Computed values

* Ta2AlC (P63/mmc), Ca migration by the vacancy mechanism, starting from Ca on Al's site and a vacancy of Al, whose lowest pair has Ca moved to Ta's site: PBEsol on r²SCAN geometries (remark: not checked against measurements; an upper bound; activation energies built on it missed their lab check) Em in the (001) plane 0.73 eV, energy of the highest solute–vacancy exchange transition state above the lowest-energy solute–vacancy pair 0.45 eV
* Si2N2O (Cmc21), sinoite structure, axes c < b < a: r2SCAN cell parameter a 8.882 Å, cell parameter along the b axis 5.498 Å, unit-cell parameter c 4.854 Å; vs expt.: a = 8.871, b = 5.491, c = 4.85 Å (diffraction, on the paper's own axes)
* vitreous Na₂Si₂O₅, reaction Na-O + NH3 → Na-NH2 + H-O of one molecule with one Na-O bond, at one 2.24 Å bond picked as typical, with the attacked Na bonded to 5 O, and the leaving O to 1 Si and 3 Na at angles of 86°, 116° and 120° to the bond, with the molecule beside it, before it reacts: r²SCAN+rVV10 (remark: a learned potential made the glass; other bonds change too) Na(attacked)–O(leaving) distance 2.30 Å, d(Na–N) between the attacked atom and the N from the molecule 2.54 Å, distance between the attacking molecule's nitrogen and the transferring hydrogen 1.03 Å, internuclear distance r from the migrating H to the leaving-group O 1.83 Å
* gas-phase IrCl₃ + SiH₂Cl₂ silylation product complex before separation into Ir(SiHCl₂)Cl₂ and HCl, triplet: r²SCAN-D4//ωB97X-D3(BJ) (remark: not checked against measurements; strong spin-orbit coupling is left out) enthalpy at 298 K with respect to the infinitely separated reactants -108.8 kJ/mol
* fluorinated (111) surface of cubic bixbyite Y₂O₃, 3.1 F atoms/nm², reaction Y(NMe2)* + F* + HNMe2(g) → Y(NMe2)2* + HF(g) at a top Y atom (originally bonded to 3 O and 3 F), 1.94 nm² cell: HSE06-D3(BJ)//r²SCAN+rVV10 (remark: not checked against measurements; a state may be metastable) ΔE of ligand uptake 1.95 eV
* monoclinic HfO2 (P21/c), C on O's site next to La on Hf's site, on the O site with 3 Hf neighbours at a mean 2.08 Å, net spin 1 μB at charge +2 and 2 μB at charge +1, in a metastable form at charge +2: HSE06 + one-dimensional multiphonon theory (remark: it has rearranged away from the named sites; one charge is never the lowest (negative U); other routes probably dominate; such values missed their lab check badly, and real capture can be far faster) direct non-radiative multiphonon capture cross-section for electrons at 300 K, defect initially in charge state +2 2e-19 cm², direct non-radiative multiphonon capture cross-section for electrons at 150 K, defect initially in charge state +2 1.4e-20 cm², direct non-radiative multiphonon capture cross-section for electrons at 450 K, defect initially in charge state +2 2.2e-18 cm², direct multiphonon rate coefficient for electron capture at T = 300 K into the defect with initial charge q = +2 1.8e-12 cm³/s, Eσ for electron capture near 300 K, initial charge state q = +2 0.14 eV
* Rh(CO)₂ on I-precovered Rh(111) (2.5 I/nm²), 1.57 nm² cell: RPBE//rev-vdW-DF2 (remark: the same calculation in rev-vdW-DF2 missed its lab check on clean surfaces; a ligand is bound by another atom than usual) E_f (vs. Rh(s), CH₄(g), H₂O(g), H₂(g)) 3.50 eV
* β-Si₃N₄(0001) substrate with reactive-site densities of 6.0 NH₂/nm² and 6.0 NH/nm², reaction N-H* + Sb(NMe2)3 → N-Sb(NMe2)2* + HNMe2 (first ligand exchange), 1.50 nm² cell: transition-state theory on ωB97M-V//r²SCAN+rVV10 with a CCSD(T) cluster correction (remark: r2SCAN+rVV10 missed its lab check on barriers) log10 of the rate constant in s⁻¹ from the adsorbed state at 100 °C -0.6, log10 of the rate constant in s⁻¹ from the adsorbed state at 200 °C 2.1, log10 of the rate constant in s⁻¹ from the adsorbed state at 300 °C 3.9, log10 of the rate constant in s⁻¹ from the adsorbed state at 400 °C 5.1
* Ge at the (10-13)[1-210] symmetric tilt grain boundary in hcp Ru, substituting for Ru 3.6 Å from the boundary plane, one solute atom per 0.67 nm²: r2SCAN (remark: this method missed its lab check) energy of the segregated solute minus that of the solute on a substitutional site in bulk Ru -0.01 eV
* amorphous-phase InGaZnO₄, O atom (bonded to 1 Ga and 2 Zn; 2.80 Å from the defect) at an O vacancy with one H 2.1 Å away (charge -1; as H on metal; the missing O was bonded to 1 Ga and 2 Zn; the metals nearest to the vacant site are Zn at 1.4 Å, Ga at 1.6 Å, Zn at 2.8 Å, Zn at 3.4 Å and Zn at 3.6 Å): HSE06 on r²SCAN geometries (remark: such values missed their lab check; a learned potential made the glass; metals trap two of the electrons, and in HSE06 such forms are almost never as stable as charge +1) ¹⁷O quadrupole coupling constant (C_Q) -4.07 MHz
* Si₂CN₄ (Aea2, no. 41), Ag_Si defect, with chemical potentials relative to the elements of 0 eV for Ag and -2.98 eV for Si: r²SCAN with HSE06 band edges (remark: the host itself is unstable; the chemical potentials are unsure; not converged with the cell's size; an unsure finite-size correction; not checked against measurements) defect formation energy of the +3 charge state for EF at the valence band edge 4.66 eV, defect formation energy of the -3 charge state for EF at the valence band edge 14.25 eV
* amorphous GaF3, ligand transfer F* + Hacac → acac* + HF, which hands acac to a top Ga atom (originally bonded to 5 F), 1.39 nm² cell: r²SCAN+rVV10 (remark: not checked against measurements; one site of one small amorphous model; other bonds change too) energy of reaction from the isolated reactants to the adsorbed products, without desorption -1.20 eV